monoclinic AlB₂N₃ (space group Cm), under 12 GPa | DD-r2SCANH | calculated electronic band gap 4.7 eV
rhombohedral NbBSe (space group R-3m) | rVV10 | average volume per atom 15 Å³/atom
tetragonal Sr₂SbH (space group P4/nmm), at the lattice parameters of Ca₂SbH | HSE06 | calculated electronic band gap 1.3 eV
scheelite SrWO4 (space group I41/a) | r2SCAN (remark: without LO-TO splitting) | maximum zone-center phonon frequency (no LO-TO splitting) 933 cm-1; vs observed: highest zone-centre phonon = 921 cm⁻¹ (room-temperature Raman scattering)
tetragonal CaMgPd₂Zn (space group I-4m2) | HSE06 | calculated electronic band gap 0.0 eV
orthorhombic In₄AuSb₅ (space group Imm2) | LDA (remark: doubtful: it includes the strain energy of another functional's geometry) | enthalpy of formation 0.0 eV atom⁻¹
orthorhombic Al₂TiO₅ (space group Cmcm), at the lattice parameters of Sc₂TiO₅ | r2SCAN | calculated electronic band gap 3.2 eV
rhombohedral K₃Sc₂AlSb₃H₃ (space group R3) | HSE06 | calculated lowest direct bandgap 2.239 eV | G_VRH 9.05 GPa | isotropic Young's modulus in the Voigt–Reuss–Hill (VRH) scheme 23.84 GPa | single-crystal elastic constant C11 46.19 GPa | single-crystal elastic constant C12 25.52 GPa | single-crystal elastic constant C13 13.85 GPa
Nb4CN (space group I-4m2) | PET-OMAD-S (machine-learned potential) (remark: without LO-TO splitting) | maximum zone-center phonon frequency (no LO-TO splitting) 664 cm-1
CaPdF6 (space group Fm-3m) | SevenNet-0 (machine-learned potential) | bulk modulus K 54 GPa
monoclinic Ca₂Cu₄Te₃Se (space group Cm), under 6 GPa | PBEsol | average volume per atom 20 Å³/atom
cubic Pb₂AlTaO₆ (space group Fm-3m) | PBEsol | enthalpy of formation -2.3 eV atom⁻¹
hexagonal Ni₃Sb (space group P6₃/mmc) | PBEsol | average volume per atom 12 Å³/atom; vs observed: Ni3Sb (Pmmn): volume = 13.02 Å³/atom (diffraction)
tetragonal BaMgCu (space group P4/nmm), at the lattice parameters of BaMgAu | HISS (remark: doubtful: it relaxed to a cell whose proportions differ from the given one's by over 8%) | calculated electronic band gap 0.0 eV
monoclinic AgZnGaS₃ (space group Cm) | r2SCAN+D4 | electron effective mass 0.18 mₑ
cubic AgMgRhH₆ (space group F-43m) | r2SCAN | electron effective mass 0.58 mₑ